Relaxed structures from a DFT study of Mo on Al's site in LaAlO3 (R-3c)

They can include metastable forms and reference structures, such as a clean host or a free molecule. Learned potentials proposed many of the starting structures, and made any amorphous part.

A periodic cell (Al39La40MoO120, charge +2, atomic moments summing to 0.9 μB), relaxed in r2SCAN:
200
Lattice="-2.6844 -4.6495 13.1107 8.0532 7.7492 8.7405 -13.4219 1.5498 4.3702" pbc="T T T"
Mo 0 0 0
O -2.868 -0.013 3.308
O -1.267 2.173 3.264
O 1.416 2.474 3.285
La -0.018 0.007 3.388
Al -2.695 1.55 4.382
Al -8.054 1.555 4.367
O -9.504 0.916 5.445
O -6.803 0.643 5.472
O -1.42 0.638 5.467
O -4.112 0.925 5.479
O 1.257 0.91 5.461
O -7.917 3.106 5.464
La -5.373 3.103 5.467
O -2.522 3.103 5.455
La -0.005 3.109 5.475
O 2.841 3.098 5.459
Al 2.67 4.637 6.549
Al -10.707 -0.018 6.579
Al -5.372 0.002 6.56
Al -0.002 0.001 6.574
Al -2.685 4.649 6.555
O -6.631 -0.918 7.648
O -9.309 -0.633 7.65
O -10.922 1.552 7.625
La -2.687 1.551 7.647
O -9.323 3.741 7.636
O -3.951 3.731 7.636
O 1.41 3.74 7.639
O 4.091 3.989 7.646
La 5.275 6.142 7.622
O -1.263 -0.916 7.653
O -3.947 -0.646 7.651
O -5.532 1.544 7.659
O -0.158 1.547 7.655
La -8.039 1.552 7.656
O -6.637 4.004 7.651
O -1.268 4.008 7.65
Al -2.682 -1.55 8.746
Al -8.053 -1.55 8.741
Al -10.744 3.103 8.738
Al -5.366 3.096 8.738
Al 0 3.1 8.74
O -1.422 -2.467 9.848
O -4.101 -2.192 9.849
O -13.269 0.009 9.825
La -10.733 -0.002 9.844
O -7.891 -0.001 9.831
La -5.372 0.005 9.824
O -2.527 0 9.842
La 0.012 0.018 9.828
O -9.475 2.186 9.819
O -4.1 2.19 9.827
O 1.272 2.197 9.828
O -6.786 2.46 9.843
O -1.415 2.461 9.836
La -8.058 4.636 9.826
O -5.195 4.643 9.818
La -2.676 4.64 9.816
O 0.156 4.648 9.831
La 2.673 4.635 9.839
O -1.416 6.844 9.836
O 3.938 6.833 9.846
O 1.263 7.106 9.824
O 6.577 7.152 9.887
Al -5.4 -3.082 10.902
Al -8.056 1.544 10.927
Al 2.684 1.55 10.926
Al -2.683 1.571 10.918
Al -5.373 6.159 10.9
Al 0.017 6.191 10.915
Al 5.332 6.182 10.953
O -3.928 -3.722 12.02
O -10.893 -1.558 12.024
O -5.517 -1.562 12.024
O -0.164 -1.559 12.036
La -13.411 -1.544 12.007
La -8.061 -1.541 12.014
La -2.659 -1.431 11.993
O -9.322 0.629 12.007
O 1.411 0.635 12.004
O -3.955 0.655 12.014
O -12.001 0.907 12.013
O -6.636 0.898 12.023
O -1.278 0.899 12.02
La -10.738 3.1 12.019
O -8.223 3.081 12.028
La -5.369 3.079 12.009
O -2.838 3.109 12.014
La 0 3.103 12.018
O 2.521 3.091 12.028
O -6.641 5.253 11.998
O -1.273 5.309 12.011
O 4.1 5.265 12.019
O -3.961 5.569 12.026
O 1.418 5.55 12.016
O -5.592 7.687 12.014
La -2.596 7.688 11.962
O -0.14 7.747 12.014
La 2.668 7.746 12.031
Al -10.735 0.005 13.109
Al -5.369 -0.003 13.114
Al 0.006 0.016 13.115
Al -8.059 4.633 13.107
Al 2.682 4.645 13.113
Al -2.684 4.652 13.107
La -10.721 -3.097 14.191
O -7.913 -3.098 14.207
O -2.461 -3.038 14.208
O -9.471 -0.901 14.205
O -4.092 -0.92 14.195
O -6.78 -0.659 14.21
O -12.153 -0.616 14.202
O -1.411 -0.604 14.223
La -8.053 1.547 14.202
O -5.214 1.541 14.208
La 2.685 1.549 14.203
O -10.574 1.558 14.193
La -2.684 1.57 14.212
O 0.17 1.568 14.193
O 3.948 3.743 14.208
O -6.775 3.751 14.201
O -1.417 3.751 14.198
O -9.464 4.014 14.217
O -4.098 3.995 14.207
O 1.269 4.02 14.214
La -5.395 6.08 14.228
O -7.889 6.209 14.185
O -2.536 6.211 14.198
La 0.008 6.19 14.208
O 2.839 6.207 14.197
La 5.357 6.195 14.215
O -4.125 8.371 14.202
La -5.457 -3.039 14.259
Al -13.385 -1.533 15.268
Al -8.07 -1.541 15.306
Al -2.68 -1.509 15.322
Al -5.37 3.079 15.303
Al 0.003 3.105 15.295
O -14.63 -2.503 16.335
O -9.316 -2.456 16.398
O -11.992 -2.185 16.376
O -6.637 -2.195 16.386
La -10.726 0.013 16.381
O -8.209 0.001 16.391
La -5.377 0.01 16.406
O -2.858 0.006 16.403
La 0.004 0.014 16.396
O -6.638 2.188 16.385
O -1.267 2.189 16.379
O -9.325 2.452 16.393
O -3.953 2.459 16.395
O 1.422 2.464 16.402
La -8.065 4.631 16.394
O -5.527 4.65 16.38
La -2.681 4.644 16.398
O 5.216 4.641 16.397
O -0.162 4.651 16.39
La 2.68 4.651 16.377
O -3.952 6.841 16.373
O -6.631 7.116 16.374
Al -8.053 1.549 17.482
Al 2.691 1.546 17.484
Al -2.688 1.553 17.483
Al -5.371 6.2 17.476
La -13.328 -1.493 18.6
O -6.785 0.641 18.571
O -1.417 0.646 18.57
O -12.144 0.661 18.575
O -9.463 0.909 18.582
O -4.102 0.918 18.585
O 1.27 0.909 18.585
O -7.895 3.103 18.567
La -5.366 3.098 18.575
O -2.522 3.106 18.562
La -0.016 3.097 18.566
O 2.869 3.097 18.596
O -4.106 5.296 18.571
O 1.255 5.282 18.572
O -6.79 5.566 18.568
O -1.423 5.567 18.573
Al -8.051 4.648 19.647
Al -10.723 0.013 19.672
Al -2.682 4.647 19.661
La -8.049 1.54 20.746
O -3.942 3.724 20.742
O -1.25 4.006 20.75
O -5.531 1.546 20.767
La -2.68 1.547 20.754
O -0.136 1.544 20.758
O -10.895 1.552 20.762
O -9.309 3.739 20.761
O 1.451 3.733 20.776
O -6.633 4.011 20.755
Al -5.359 3.1 21.839
Al 0.001 3.094 21.854
La -8.035 4.643 22.833
O -9.468 2.175 22.937
O -5.185 4.662 22.914
O -6.786 2.476 22.957

A periodic cell (Al15La16MoO48, charge -1, atomic moments summing to 1.8 μB), relaxed in r2SCAN:
80
Lattice="-5.3688 3.0997 8.7405 -5.3688 -3.0997 -8.7405 0 -6.1993 8.7405" pbc="T T T"
La -5.441 -3.123 -5.409
Al -2.722 -1.568 -4.355
O -5.383 -4.602 -3.341
O -4.144 -2.233 -3.294
O -6.818 -2.334 -3.158
Al -5.38 -3.103 -2.161
O -3.976 -3.895 -1.178
La -5.431 -6.189 -1.115
O -6.657 -3.998 -1.056
La -8.076 -1.624 -1.1
O -5.421 -1.622 -0.995
La -2.589 -1.48 -1.02
Al -2.722 -4.667 0.016
Al -5.407 -0.017 0.016
Mo -0.037 -0.017 0.016
O -5.466 -7.469 0.953
O -8.146 -3.032 0.971
O -2.634 -3.016 0.982
La -5.392 -3.096 1.07
O -6.879 -0.666 1.05
O -4.145 -5.216 1.151
O -1.622 -0.554 1.235
O -6.853 -5.315 1.29
O -4.228 -0.828 1.266
O -9.522 -0.837 1.447
Al -5.417 -6.164 2.225
Al -8.062 -1.597 2.238
Al -2.759 -1.577 2.237
O -3.991 -7.064 3.138
O -6.614 -2.405 3.105
O -1.246 -2.316 3.163
O -6.68 -7.166 3.269
La -8.083 -4.66 3.302
La -2.714 -4.703 3.259
O -3.943 -2.555 3.311
La -5.43 0.014 3.266
O -9.281 -2.519 3.387
O -5.417 -4.788 3.489
O -8.013 -0.125 3.457
O -2.826 -0.123 3.472
Al -5.407 -3.116 4.387
Al -0.038 -3.118 4.386
Al -2.722 1.532 4.385
O -7.987 -6.112 5.301
O -2.799 -6.11 5.314
O -5.396 -1.443 5.281
O -1.533 -3.714 5.385
La -5.383 -6.248 5.501
O -6.871 -3.679 5.46
La -2.731 -1.573 5.469
La -8.098 -1.531 5.511
O -4.132 0.934 5.503
O -9.567 -3.917 5.61
O -6.821 0.831 5.634
O -4.198 -3.83 5.665
Al -8.055 -4.657 6.534
Al -2.75 -4.638 6.534
Al -5.396 -0.07 6.548
O -1.292 -5.398 7.329
O -9.189 -5.683 7.536
O -6.585 -5.407 7.504
O -3.96 -0.919 7.482
O -6.669 -1.018 7.62
O -3.936 -5.569 7.719
La -5.421 -3.138 7.7
O -8.18 -3.218 7.789
O -2.669 -3.204 7.802
O -5.346 1.236 7.819
Al -2.722 -1.568 8.756
La -8.225 -4.755 9.791
O -5.392 -4.611 9.764
O -4.157 -2.236 9.827
La -2.737 -4.613 9.876
O -6.837 -2.339 9.95
La -5.384 -0.047 9.887
Al -5.433 -3.132 10.933
O -3.996 -3.899 11.933
O -6.668 -4.001 12.067
O -5.431 -1.633 12.113
La -5.374 -3.108 14.183

A periodic cell (Al15La16MoO48, atomic moments summing to 2.7 μB), relaxed in r2SCAN with forces of up to 0.32 eV/Å left:
80
Lattice="-5.3688 3.0997 8.7405 -5.3688 -3.0997 -8.7405 0 -6.1993 8.7405" pbc="T T T"
La -5.397 -3.11 -5.422
Al -2.694 -1.558 -4.37
O -5.399 -4.588 -3.37
O -4.129 -2.23 -3.316
O -6.801 -2.305 -3.156
Al -5.375 -3.105 -2.186
O -3.949 -3.905 -1.223
La -5.384 -6.168 -1.113
O -6.626 -3.98 -1.056
La -8.034 -1.596 -1.113
La -2.699 -1.558 -1.093
O -5.353 -1.623 -1.005
Al -2.694 -4.656 -0.002
Al -5.379 -0.007 -0.001
Mo -0.011 -0.005 -0.001
O -5.393 -7.518 0.952
O -8.124 -3.025 0.972
O -2.671 -3.011 0.957
O -6.863 -0.649 1.014
O -4.119 -5.237 1.105
La -5.373 -3.096 1.082
O -1.609 -0.586 1.106
O -6.822 -5.343 1.261
O -4.209 -0.794 1.269
O -9.498 -0.788 1.393
Al -5.378 -6.171 2.2
Al -8.042 -1.571 2.211
Al -2.725 -1.564 2.202
O -3.942 -7.042 3.122
O -6.591 -2.375 3.099
O -1.214 -2.324 3.11
O -6.633 -7.137 3.279
La -8.051 -4.652 3.286
La -2.689 -4.673 3.268
O -3.909 -2.512 3.315
La -5.384 0.002 3.278
O -5.367 -4.761 3.435
O -9.257 -2.485 3.374
O -7.983 -0.095 3.414
O -2.73 -0.102 3.429
Al -5.379 -3.108 4.37
Al -0.011 -3.107 4.369
Al -2.695 1.544 4.369
O -8.029 -6.11 5.312
O -2.778 -6.12 5.323
O -5.387 -1.456 5.307
O -6.848 -3.704 5.425
O -1.502 -3.731 5.363
La -5.375 -6.215 5.464
La -2.704 -1.564 5.458
La -8.067 -1.544 5.473
O -4.125 0.924 5.46
O -9.545 -3.891 5.628
O -4.167 -3.839 5.643
O -6.815 0.825 5.619
Al -8.034 -4.649 6.538
Al -2.716 -4.643 6.528
Al -5.376 -0.044 6.54
O -1.262 -5.43 7.342
O -6.549 -5.417 7.471
O -3.934 -0.872 7.484
O -9.151 -5.625 7.635
O -6.639 -0.976 7.632
O -3.897 -5.563 7.725
La -5.389 -3.117 7.657
O -8.089 -3.202 7.782
O -2.636 -3.19 7.769
O -5.371 1.308 7.785
Al -2.692 -1.558 8.742
O -5.406 -4.59 9.744
La -8.062 -4.655 9.831
La -2.722 -4.616 9.85
O -4.13 -2.235 9.796
La -5.379 -0.046 9.848
O -6.81 -2.309 9.96
Al -5.385 -3.107 10.925
O -3.957 -3.909 11.892
O -6.631 -3.985 12.053
O -5.358 -1.624 12.107
La -5.362 -3.104 14.158

A periodic cell (Al39La40MoO120, atomic moments summing to 2.7 μB), relaxed in r2SCAN:
200
Lattice="-2.6844 -4.6495 13.1107 8.0532 7.7492 8.7405 -13.4219 1.5498 4.3702" pbc="T T T"
Mo -0.001 0 0
O 1.454 2.404 3.217
La -5.374 -0.002 3.284
La 0.006 -0.005 3.317
O -1.241 2.146 3.283
O -2.833 -0.063 3.386
Al -2.691 1.55 4.375
Al -8.049 1.555 4.367
O -9.508 0.945 5.438
O 2.784 3.148 5.4
O -2.566 3.15 5.393
La -2.689 -1.546 5.466
O -1.451 0.697 5.544
O 1.235 0.935 5.453
O -4.145 0.969 5.461
La -5.373 3.109 5.463
La -0.001 3.101 5.471
O -6.827 0.698 5.55
Al -5.368 0.003 6.556
Al -0.001 -0.001 6.564
Al -2.685 4.649 6.556
Al 2.68 4.646 6.553
O -3.901 -0.685 7.543
O -9.258 -0.711 7.552
La -2.686 1.548 7.643
La -8.052 1.55 7.649
O -3.927 3.703 7.644
O -6.611 3.94 7.571
O -1.243 3.949 7.58
O 4.124 3.94 7.574
La 5.344 6.176 7.643
O -6.59 -0.949 7.669
O -1.233 -0.938 7.668
O -10.807 1.492 7.746
O -5.48 1.498 7.726
O -0.107 1.505 7.711
O -9.294 3.716 7.657
O 1.438 3.714 7.655
O 2.584 6.151 7.708
Al -8.054 -1.55 8.741
Al -2.693 -1.542 8.733
Al -10.734 3.101 8.749
Al -5.369 3.1 8.735
Al 0 3.097 8.739
O -5.256 4.699 9.735
O -4.177 -2.124 9.766
O -13.322 0.044 9.774
La -10.738 0.008 9.845
La -5.382 0.015 9.827
La -0.008 0.014 9.832
O -7.962 0.059 9.756
O -2.591 0.05 9.767
O -6.81 2.497 9.835
O -1.439 2.482 9.824
La -8.062 4.649 9.832
La -2.682 4.644 9.824
La 2.678 4.646 9.832
O 0.105 4.688 9.77
O 1.214 7.139 9.801
O -1.467 -2.402 9.917
O 1.241 2.247 9.901
O -9.497 2.272 9.929
O -4.125 2.266 9.909
O -1.457 6.888 9.913
O 3.862 6.873 9.939
O 6.459 7.175 9.879
Al -5.401 -3.075 10.893
Al 2.684 1.549 10.926
Al -8.057 1.551 10.931
Al -2.684 1.555 10.923
Al -5.374 6.154 10.898
Al 0.005 6.194 10.917
Al 5.332 6.186 10.949
O -3.943 -3.723 11.804
O -6.615 0.844 11.939
O -1.243 0.837 11.935
O -11.97 0.855 11.942
O -3.915 5.457 11.923
O 1.454 5.502 11.935
La -8.057 -1.55 12.02
La -2.684 -1.511 12.005
O -9.296 0.598 12.026
O -3.933 0.626 12.026
O 1.441 0.609 12.018
La -10.735 3.097 12.024
La -5.364 3.083 12.018
La 0.004 3.095 12.016
O -6.623 5.193 11.988
O 4.138 5.23 12.036
O -1.23 5.264 12.031
La -2.65 7.705 12.007
O -10.847 -1.603 12.093
O -5.478 -1.582 12.085
O -0.112 -1.596 12.096
O -8.174 3.028 12.112
O -2.765 3.043 12.09
O 2.568 3.05 12.085
O -5.524 7.552 12.078
O -0.099 7.702 12.079
Al -10.739 0.003 13.113
Al -5.378 0.01 13.113
Al 0 0.011 13.112
Al -8.054 4.638 13.109
Al -2.677 4.64 13.109
Al 2.684 4.646 13.108
O -7.956 -3.054 14.142
O -2.531 -2.903 14.144
O -10.622 1.599 14.136
O -5.289 1.607 14.13
O 0.12 1.621 14.11
O -7.943 6.245 14.125
O -2.575 6.232 14.137
O 2.793 6.252 14.128
La -10.733 -3.099 14.197
La -5.405 -3.055 14.215
O -12.193 -0.581 14.185
O -6.824 -0.615 14.189
O -1.43 -0.544 14.233
La -8.056 1.554 14.205
La -2.69 1.567 14.203
La 2.68 1.553 14.197
O -9.495 4.04 14.204
O -4.121 4.023 14.195
O 1.242 4.052 14.195
La -5.369 6.161 14.217
La 0.003 6.198 14.202
O -9.508 -0.853 14.287
O -4.14 -0.808 14.298
O -6.811 3.814 14.287
O -1.44 3.805 14.282
O 3.916 3.795 14.28
O -4.112 8.373 14.418
Al -13.386 -1.537 15.272
Al -8.059 -1.546 15.303
Al -2.68 -1.505 15.323
Al -5.371 3.094 15.299
Al 0.003 3.098 15.291
Al -2.654 7.723 15.328
O -14.514 -2.526 16.343
O -11.916 -2.224 16.282
O -6.597 -2.239 16.308
O -9.295 2.402 16.32
O -3.929 2.383 16.313
O 1.442 2.377 16.293
O -6.588 7.052 16.305
O -9.268 -2.49 16.42
La -10.731 0.003 16.389
La -5.373 0.006 16.397
La 0.009 -0.001 16.389
O -6.615 2.167 16.398
O -1.244 2.153 16.386
La -8.045 4.635 16.39
La -2.675 4.635 16.395
La 2.682 4.642 16.377
O 5.266 4.605 16.447
O -2.798 -0.051 16.487
O -8.159 -0.04 16.452
O -5.463 4.599 16.455
O -0.093 4.59 16.466
O -3.878 6.774 16.456
Al -2.685 1.549 17.486
Al 2.679 1.548 17.472
Al -8.054 1.552 17.482
Al -5.361 6.191 17.489
O -10.638 -1.502 18.513
O -7.948 3.143 18.511
O -2.575 3.151 18.495
O 2.753 3.157 18.476
La -13.4 -1.527 18.578
O -12.178 0.709 18.647
O -6.811 0.699 18.641
O -9.492 0.936 18.566
O -4.127 0.946 18.578
O 1.24 0.933 18.564
La -5.369 3.102 18.578
La -0.003 3.098 18.573
O -6.822 5.588 18.554
O -1.465 5.598 18.552
O -1.443 0.709 18.651
O -4.154 5.334 18.679
O 1.204 5.36 18.668
Al -10.734 0.003 19.667
Al -2.686 4.646 19.666
Al -8.054 4.65 19.658
O -6.604 3.952 20.678
O -1.228 3.951 20.671
O -10.838 1.501 20.82
La -8.053 1.547 20.751
O -5.487 1.499 20.828
La -2.68 1.54 20.758
O -9.289 3.714 20.769
O -3.91 3.68 20.76
O 1.454 3.704 20.784
La -5.365 6.195 20.756
Al -5.364 3.099 21.847
Al -0.006 3.093 21.854
O -5.222 4.712 22.836
O -6.813 2.503 22.939
La -8.059 4.654 22.906
O -9.508 2.245 23.003

A periodic cell (Al15La16MoO48, charge +2, atomic moments summing to 0.9 μB), relaxed in r2SCAN with forces of up to 0.13 eV/Å left:
80
Lattice="-5.3688 3.0997 8.7405 -5.3688 -3.0997 -8.7405 0 -6.1993 8.7405" pbc="T T T"
La -5.374 -3.094 -5.362
Al -2.695 -1.563 -4.375
O -5.263 -4.611 -3.348
O -6.665 -2.311 -3.323
O -3.99 -2.264 -3.165
Al -5.38 -3.116 -2.188
O -6.779 -3.974 -1.232
La -5.37 -6.118 -1.125
La -7.976 -1.613 -1.144
La -2.787 -1.621 -1.116
O -4.092 -3.902 -1.042
O -5.476 -1.627 -1.017
Al -2.694 -4.664 -0.003
Al -5.378 -0.015 -0.004
Mo -0.008 -0.013 -0.003
O -5.174 -7.624 0.991
O -6.654 -5.417 1.028
O -7.947 -3.049 1.01
O -2.537 -3.027 0.984
O -9.327 -0.77 1.001
O -3.966 -0.748 1.038
La -5.388 -3.121 1.099
O -6.667 -0.699 1.222
O -3.97 -5.292 1.254
O -1.31 -0.647 1.329
Al -5.373 -6.176 2.203
Al -8.033 -1.58 2.204
Al -2.721 -1.576 2.209
O -6.77 -7.116 3.111
O -4.111 -2.454 3.119
O -9.484 -2.404 3.115
O -4.092 -6.986 3.342
La -8.055 -4.65 3.281
La -2.701 -4.656 3.284
O -6.785 -2.356 3.348
O -8.204 -0.057 3.319
La -5.379 -0.032 3.279
O -5.531 -4.72 3.37
O -1.432 -2.372 3.351
O -2.852 -0.089 3.396
Al -5.379 -3.113 4.366
Al -0.011 -3.114 4.365
Al -2.694 1.536 4.365
O -7.906 -6.138 5.334
O -2.553 -6.168 5.411
O -9.328 -3.855 5.383
O -3.971 -3.87 5.383
La -8.053 -1.571 5.446
O -5.224 -1.507 5.362
O -6.666 0.764 5.39
La -5.38 -6.195 5.454
La -2.702 -1.573 5.45
O -6.646 -3.771 5.614
O -1.274 -3.821 5.616
O -3.987 0.892 5.62
Al -8.035 -4.651 6.521
Al -2.725 -4.647 6.528
Al -5.384 -0.05 6.529
O -9.444 -5.581 7.403
O -4.09 -5.529 7.509
O -6.789 -0.933 7.479
La -5.371 -3.107 7.634
O -6.789 -5.478 7.694
O -1.428 -5.454 7.732
O -8.221 -3.199 7.747
O -2.81 -3.178 7.721
O -4.102 -0.811 7.705
O -5.579 1.399 7.742
Al -2.694 -1.564 8.736
O -5.279 -4.601 9.747
La -7.969 -4.603 9.848
O -6.664 -2.325 9.773
La -2.773 -4.617 9.871
La -5.389 -0.11 9.86
O -3.977 -2.254 9.963
Al -5.379 -3.111 10.919
O -6.767 -3.965 11.896
O -4.091 -3.916 12.051
O -5.494 -1.617 12.079
La -5.384 -3.131 14.089

A periodic cell (Al39La40MoO120, charge +2, atomic moments summing to 0.9 μB), relaxed in r2SCAN:
200
Lattice="-2.6844 -4.6495 13.1107 8.0532 7.7492 8.7405 -13.4219 1.5498 4.3702" pbc="T T T"
Mo 0.001 0.001 0
O -1.314 2.166 3.198
O -2.893 -0.032 3.338
O 1.369 2.436 3.315
La -0.014 0.006 3.39
Al -8.052 1.554 4.371
Al -2.694 1.55 4.382
O -6.742 0.686 5.433
O -1.371 0.675 5.431
O -2.5 3.126 5.423
O 2.856 3.118 5.432
O -9.441 0.917 5.522
O 1.305 0.91 5.519
La -5.367 3.102 5.466
La 0 3.112 5.473
O -4.054 0.929 5.551
Al 2.67 4.638 6.548
Al -5.369 0.002 6.561
Al -0.003 0.001 6.574
Al -2.684 4.649 6.555
O -6.69 -0.918 7.574
O -1.319 -0.914 7.584
O -9.365 3.74 7.584
O -3.998 3.722 7.572
O 1.366 3.736 7.58
La 5.267 6.139 7.623
O -9.368 -0.675 7.695
O -4.005 -0.687 7.697
O -10.935 1.534 7.651
La -8.043 1.547 7.658
O -5.553 1.522 7.69
La -2.689 1.548 7.655
O -0.175 1.527 7.681
O -6.679 3.967 7.682
O -1.315 3.97 7.681
O 4.047 3.959 7.679
O 2.529 6.172 7.676
Al -2.678 -1.551 8.745
Al -8.053 -1.549 8.74
Al -10.743 3.103 8.738
Al -5.364 3.096 8.74
Al 0.001 3.099 8.738
O -1.358 -2.428 9.798
O -13.249 0.026 9.8
La -10.729 -0.002 9.843
O -7.869 0.022 9.799
La -5.37 0.006 9.825
O -2.506 0.018 9.817
La 0.015 0.015 9.828
O -9.426 2.222 9.785
O -4.052 2.223 9.796
O 1.32 2.231 9.795
La -8.055 4.637 9.825
La -2.674 4.639 9.816
La 2.674 4.638 9.839
O -5.175 4.666 9.786
O 0.173 4.668 9.802
O -1.366 6.883 9.803
O 4.001 6.879 9.8
O -4.037 -2.196 9.923
O -6.738 2.468 9.907
O -1.364 2.464 9.898
O 1.322 7.104 9.894
O 6.647 7.159 9.975
Al -5.398 -3.08 10.901
Al -8.057 1.545 10.925
Al -2.681 1.57 10.92
Al 2.685 1.55 10.926
Al -5.372 6.158 10.901
Al 0.018 6.189 10.916
Al 5.332 6.185 10.953
O -9.375 0.624 11.938
O 1.367 0.625 11.943
O -6.689 5.244 11.935
O -1.325 5.306 11.945
O 4.041 5.264 11.947
La -13.413 -1.545 12.003
La -8.065 -1.541 12.015
La -2.666 -1.438 11.992
O -4.001 0.647 11.954
La -10.742 3.094 12.018
La -5.371 3.079 12.01
O -2.857 3.086 12.045
La -0.003 3.102 12.021
La -2.599 7.688 11.961
O -0.157 7.727 12.044
La 2.66 7.747 12.031
O -3.996 -3.766 12.067
O -10.916 -1.578 12.053
O -5.538 -1.581 12.053
O -0.185 -1.58 12.064
O -12.054 0.87 12.053
O -6.688 0.861 12.058
O -1.323 0.865 12.053
O -8.245 3.059 12.059
O 2.5 3.069 12.059
O -4.008 5.534 12.06
O 1.364 5.512 12.058
O -5.616 7.66 12.054
Al -10.735 0.005 13.109
Al -5.37 -0.003 13.115
Al 0.006 0.017 13.115
Al -8.058 4.633 13.106
Al 2.682 4.645 13.112
Al -2.684 4.652 13.107
La -10.713 -3.096 14.188
O -7.896 -3.076 14.177
O -2.437 -3.01 14.166
O -9.417 -0.862 14.164
O -4.044 -0.884 14.161
La -8.049 1.548 14.202
O -10.552 1.58 14.163
O -5.196 1.562 14.177
La -2.681 1.571 14.213
O 0.193 1.59 14.164
La 2.692 1.555 14.205
O -6.731 3.783 14.169
O -1.365 3.788 14.164
O 4.002 3.779 14.168
La -5.387 6.086 14.229
O -7.867 6.229 14.158
O -2.515 6.231 14.169
La 0.011 6.191 14.206
O 2.862 6.229 14.167
La 5.359 6.191 14.216
O -4.057 8.415 14.155
La -5.455 -3.037 14.262
O -6.729 -0.656 14.276
O -12.093 -0.615 14.275
O -1.364 -0.595 14.286
O -9.418 4.024 14.279
O -4.052 4.003 14.268
O 1.323 4.026 14.284
Al -13.384 -1.534 15.268
Al -8.071 -1.539 15.306
Al -2.68 -1.509 15.32
Al -5.371 3.079 15.301
Al 0.005 3.105 15.296
Al -2.654 7.73 15.32
O -14.698 -2.509 16.246
O -9.375 -2.453 16.328
O -6.687 2.185 16.324
O -1.314 2.182 16.315
O -4.015 6.846 16.298
O -12.053 -2.228 16.421
O -6.688 -2.234 16.419
La -10.726 0.012 16.383
O -8.226 -0.018 16.42
La -5.378 0.01 16.404
O -2.878 -0.016 16.434
La 0.002 0.014 16.397
O -9.372 2.418 16.427
O -4.002 2.425 16.426
O 1.375 2.429 16.436
La -8.066 4.634 16.395
O -5.546 4.631 16.405
La -2.683 4.644 16.395
O -0.182 4.628 16.423
O 5.196 4.624 16.42
La 2.678 4.653 16.377
O -6.694 7.079 16.423
Al 2.691 1.547 17.483
Al -8.053 1.55 17.483
Al -2.688 1.554 17.482
Al -5.374 6.2 17.475
O -10.582 -1.522 18.546
O -12.1 0.69 18.543
O -6.736 0.678 18.54
O -1.373 0.683 18.54
O -7.876 3.123 18.541
O -2.499 3.128 18.531
O -4.047 5.338 18.524
O 1.316 5.325 18.527
La -13.321 -1.489 18.598
O -9.418 0.913 18.641
O -4.054 0.927 18.648
O 1.313 0.91 18.637
La -5.362 3.102 18.569
La -0.01 3.103 18.564
O 2.884 3.117 18.57
O -6.733 5.564 18.636
O -1.362 5.569 18.647
Al -8.049 4.649 19.647
Al -10.721 0.013 19.674
Al -2.683 4.648 19.66
La -8.049 1.538 20.747
O -9.356 3.74 20.702
O -3.998 3.722 20.67
O 1.388 3.735 20.7
O -10.908 1.532 20.79
O -5.552 1.523 20.799
La -2.685 1.548 20.756
O -6.681 3.974 20.79
O -1.31 3.965 20.788
Al -5.358 3.1 21.839
Al -0.001 3.096 21.851
La -8.037 4.646 22.83
O -9.42 2.215 22.906
O -5.158 4.682 22.883
O -6.738 2.484 23.024

A periodic cell (Al15La16MoO48, charge +3), relaxed in HSE06 with forces of up to 0.14 eV/Å left:
80
Lattice="-5.3688 3.0997 8.7405 -5.3688 -3.0997 -8.7405 0 -6.1993 8.7405" pbc="T T T"
La -5.369 -3.097 -5.333
Al -2.685 -1.55 -4.369
O -5.219 -4.641 -3.281
O -6.776 -2.441 -3.273
O -4.096 -2.194 -3.264
Al -5.368 -3.1 -2.187
La -5.353 -6.066 -1.134
O -6.661 -3.975 -1.108
O -3.978 -3.786 -1.096
La -7.95 -1.629 -1.131
O -5.48 -1.563 -1.084
La -2.811 -1.601 -1.133
Al -2.685 -4.65 0.001
Al -5.369 0 0.001
Mo 0 0.001 0.002
O -5.155 -7.759 1.072
O -6.761 -5.581 1.063
O -4.091 -5.272 1.124
O -7.892 -3.101 1.1
La -5.371 -3.101 1.127
O -2.511 -3.052 1.051
O -9.512 -0.94 1.084
O -4.11 -0.895 1.114
O -6.82 -0.64 1.075
O -1.423 -0.571 1.101
Al -5.368 -6.158 2.215
Al -8.018 -1.573 2.216
Al -2.723 -1.569 2.216
O -6.635 -7.141 3.234
O -1.252 -2.179 3.249
O -3.959 -6.837 3.288
O -5.557 -4.65 3.294
La -2.7 -4.653 3.294
La -8.043 -4.633 3.291
O -9.314 -2.47 3.275
O -3.95 -2.497 3.271
O -6.617 -2.178 3.284
O -8.234 -0.002 3.257
La -5.359 -0.014 3.294
O -2.854 -0.019 3.302
Al -5.37 -3.1 4.371
Al -0.001 -3.1 4.371
Al -2.686 1.55 4.371
O -7.884 -6.18 5.44
La -5.377 -6.184 5.449
O -5.182 -1.55 5.449
La -8.039 -1.548 5.448
O -2.503 -6.198 5.485
O -9.487 -4.021 5.493
O -4.122 -4.019 5.459
O -6.789 -3.702 5.472
O -1.425 -3.73 5.468
La -2.693 -1.565 5.45
O -6.781 0.636 5.455
O -4.104 0.941 5.509
Al -8.016 -4.631 6.526
Al -2.722 -4.627 6.527
Al -5.372 -0.042 6.527
O -9.317 -5.63 7.639
O -6.629 -5.306 7.628
La -5.37 -3.101 7.619
O -2.848 -3.099 7.642
O -6.649 -0.927 7.618
O -3.919 -5.56 7.668
O -1.227 -5.262 7.657
O -8.229 -3.147 7.69
O -3.979 -0.62 7.679
O -5.585 1.56 7.671
Al -2.685 -1.55 8.741
O -5.26 -4.638 9.828
O -6.762 -2.414 9.84
La -7.932 -4.598 9.872
La -2.791 -4.571 9.874
O -4.078 -2.225 9.851
La -5.386 -0.136 9.878
Al -5.371 -3.099 10.929
O -6.645 -4.006 12.005
O -3.962 -3.757 12.015
O -5.519 -1.558 12.024
La -5.37 -3.105 14.072
